DFT results

K2O2 [Cmce], non-spin-polarized; r2SCAN meta-GGA; average volume per atom: 18.8 Å^3/atom; vs experiment: K2O2 (Cmce): volume = 19.10 Å³/atom (diffraction)
Ca3In2Ir2 [Pbcm]; r2SCAN meta-GGA; average volume per atom: 24.4 Å^3/atom
CuIrLi [C2/m]; r2SCAN meta-GGA; average volume per atom: 12.6 Å^3/atom
AsIn3O7 [C2221]; r2SCAN meta-GGA; average volume per atom: 11.4 Å^3/atom
La3O9Re2 [P-1]; r2SCAN+rVV10; average volume per atom: 13.8 Å^3/atom; vs experiment: volume = 13.81 Å³/atom (diffraction)
Al7CrO24Y8 [P-1]; r2SCAN0; average volume per atom: 10.1 Å^3/atom
AlHf2Mo [P4/mmm]; r2SCAN meta-GGA; average volume per atom: 18.6 Å^3/atom
Hg2MgTe3 [P3m1]; r2SCAN+rVV10; average volume per atom: 34.3 Å^3/atom
SbTe2Y3 [Immm]; r2SCAN+rVV10; average volume per atom: 29.2 Å^3/atom
half-Heusler TiNiSn [F-43m]; r2SCAN+rVV10; average volume per atom: 17.0 Å^3/atom; vs experiment: volume = 17.47 Å³/atom (diffraction)
La2Sn5 [Cmmm]; r2SCAN+rVV10; average volume per atom: 28.0 Å^3/atom; vs experiment: volume = 27.70 Å³/atom (293 K, diffraction)
NOTa [C2/m]; r2SCAN meta-GGA; average volume per atom: 13.5 Å^3/atom; vs experiment: volume = 13.51 Å³/atom (diffraction)
Ag4In4SnTe16Zn7 [P1], non-spin-polarized; HSEsol; average volume per atom: 30.9 Å^3/atom
SnGeTe3 [P21/c]; r2SCAN meta-GGA; average volume per atom: 35.1 Å^3/atom
eulytine-type Bi4Ge3O12; r2SCAN+rVV10; average volume per atom: 15.1 Å^3/atom; vs experiment: volume = 15.34 Å³/atom (diffraction)
rock-salt MgS [Fm-3m]; r2SCAN+rVV10; average volume per atom: 17.4 Å^3/atom; vs experiment: volume = 17.61 Å³/atom (diffraction)